formula; symmetry; case; theory; remark; result; experiment
In3FeZr2; No. 194; -; hybrid DFT (HSE06); "not the ground state; doubtful"; largest local spin magnetic moment μ_spin 3.341 μB; -
YSrF5; No. 123; -; SevenNet-0+D3(BJ) (machine-learned potential); -; "C44 48.43 GPa; ν (Hill average) 0.280; longitudinal sound velocity vl (polycrystalline) 5.585 km/s; aggregate shear-wave velocity VS 3.089 km/s; Debye temperature from elastic wave velocities 432.7 K"; -
GaHf8N4; No. 87; -; DFT (PBEsol); -; N(E) within ~0.4 eV of EF 0.473 states/eV per atom; -
IrAgCuBr6; No. 146; (0001) plane strained biaxially by -2.4%; r2SCAN+D3(BJ); -; εzz (z normal to the (0001) plane) 2.296 %; -
GaCoRuV; No. 99; -; hybrid DFT (HSE06); -; E_f -0.47 eV atom⁻¹; -
Cs2SeI6; No. 225; -; PET-MAD-S 1.6 (machine-learned potential); -; "longitudinal sound velocity vl (polycrystalline) 1.898 km/s; aggregate shear-wave velocity VS 1.044 km/s; Debye temperature from elastic wave velocities 98.39 K"; -
PtMn2Cr; No. 225; constrained to the CrMn2Co lattice; DFT (PBEsol); doubtful; "C12 336.1 GPa; C44 150.6 GPa; largest local spin magnetic moment μ_spin 2.488 μB; ν (Hill average) 0.418"; -
CuRb4CsSb2; No. 166; -; DFT (PBEsol); -; calculated minimum direct band gap 1.159 eV; -
Cu2Pd3W; No. 123; (001) plane strained biaxially by +2%; HSE03; -; N(E) within ~0.2 eV of EF 0.418 states/eV per atom; -
Ni7Fe2Mn5; No. 123; (001) plane strained biaxially by +2.4%; PBEsol+DMFT; -; "largest paramagnetic-state d-shell local moment at long times 3.587 μB; maximum equal-time d-shell moment 3.731 μB"; -
HfZnCuLiS4; No. 16; uniaxially strained by +2% along [010]; HLE16; -; average electron effective mass 0.76 m₀; -
BiYTl2S4; No. 10; -; DFT (PBEsol); -; lowest optical phonon frequency at Γ (imaginary shown as negative) 34.93 cm-1; -
Al4CO4; No. 36; -; MACE-MPA-0 (machine-learned potential); -; volume 12.6 Å^3/atom; volume = 12.46 Å³/atom (diffraction)
cubic VCaO3; No. 221; constrained to the SrVO3 lattice; DFT (LDA); doubtful; magnetic moment per atom 0.05 μB/atom; -
Cd3Zn2SSe4; No. 44; -; DFT (r2SCAN); -; volume 25.6 Å^3/atom; -
C24H20ClNO2S2; No. 2; -; mTASK; doubtful; average electron effective mass 5.81 m₀; -
Ga6NP4As; No. 156; under an applied pressure of 5 GPa; DFT (PBEsol); -; volume 18.1 Å^3/atom; -
GeSb4STe6; No. 164; -; OFR2; doubtful: the gap is so narrow that the bands may be inverted; direction-averaged hole mass mh (harmonic mean) 0.111 m₀; -
AuCu3Sn4; C2/m; -; DFT (PBEsol); -; volume 19.4 Å^3/atom; -
BiInSb2S3Te3; No. 6; -; mTASK; doubtful; average electron effective mass 0.27 m₀; -
Ba2LuBiO6; R-3; -; sX-LDA; -; calculated minimum direct band gap 3.542 eV; -
L12 MnPt3; Pm-3m; -; SCAN+rVV10; -; E_f -0.58 eV atom⁻¹; -
RbGdSeS; P2/m; -; hybrid DFT (HSE06); -; lowest optical phonon frequency at Γ (imaginary shown as negative) 50.14 cm-1; -
Al4Cu2Co; No. 12; -; EAM (force field); "doubtful: it relaxed to a cell whose proportions differ from the given one's by over 8%; without LO-TO splitting"; ω_max(Γ) 305 cm-1; -
Pd3Ni3Co2; No. 10; uniaxially strained by -1% along [010]; PBEsol+DMFT; -; "largest paramagnetic-state d-shell local moment at long times 1.544 μB; maximum equal-time d-shell moment 1.877 μB; effective mass enhancement 3.392"; -
NiCuO2; No. 15; -; DFT (r2SCAN); -; "volumetric mass density 6.260 g/cm3; nearest-neighbor distance averaged over all atoms 1.850 Å; a 11.63 Å; unit-cell edge length b 2.938 Å; c 5.091 Å; conventional unit cell angle β 109.8 degrees"; -
Na2HgGeS4; I-42m; -; DFT (r2SCAN); -; E_f -0.77 eV atom⁻¹; -
Ca2AlTaO6; Fm-3m; -; DFT (PBEsol); without LO-TO splitting; ω_max(Γ) 913 cm-1; -
TiPo; No. 194; -; optB88-vdW; -; volume 23.7 Å^3/atom; volume = 22.66 Å³/atom (diffraction)
PbCd4S5; No. 160; -; DFT (r2SCAN); -; E_f -0.71 eV atom⁻¹; -
Ag2Cu2Rh3; No. 63; -; PET-OMat-S (machine-learned potential); -; E_f 0.15 eV atom⁻¹; -
PbLa; No. 221; -; MACE-MPA-0 (machine-learned potential); -; E_f -0.52 eV atom⁻¹; -